ZrSeS2 (Pm) was studied in HSE06+D3, where its net magnetic moment μ equals 0.00 μB per atom.
Within r²SCAN+rVV10, Rb2MgGeBr6 (P21) is found to have a net magnetic moment μ of 0.00 μB per atom.
Within r²SCAN+U, 3R-AgFeO2 is found to have a volume of 12.5 A^3/atom. As measured, it has a volume of 12.39 Å³/atom (diffraction).
A (0001) slab of BaLa4Ti4O15 (P-3c1) was studied in r²SCAN, where its valence band maximum below the vacuum level equals 5.53 eV.
K4HCl2 (R-3m) was studied in r²SCAN, where its lowest plasma energy Ep over electric-field directions equals 0.01 eV, its fraction of incident solar radiation absorbed by a flat surface equals 71 %, its −ε′/ε″ (633 nm) equals 0.00, its reflectance at 633 nm equals 7 % and its polarization contrast in reflectance at 633 nm equals 21 points.
KCdP (P63/mmc) was studied in HSE06, where its theoretical smallest valence-to-conduction band separation at the same k-point equals 1.03 eV.
Rb2Na2Au2Te5 (Imm2) (element: Te) was studied in r²SCAN, with a core hole, where its average Te 3d5/2 binding energy (core-hole method) equals 572.88 eV and its ΔEB of Te 3d5/2 (max − min over sites) equals 1.17 eV.
TlGeIBr2 (Cm) was studied in HSE06 with spin-orbit coupling, where its HSE06 Rashba coefficient αR at the VBM equals 0.31 eV Å, its overall single-axis fraction of the CBM spin texture (HSE06) equals 54 %, its Eg^dir − Eg (HSE06+SOC) equals 0.04 eV, its HSE06-calculated overall uniaxial share of spin polarisation at the valence band edge equals 53 % and its valley splitting at the valence band maximum (HSE06) equals 0.000 meV.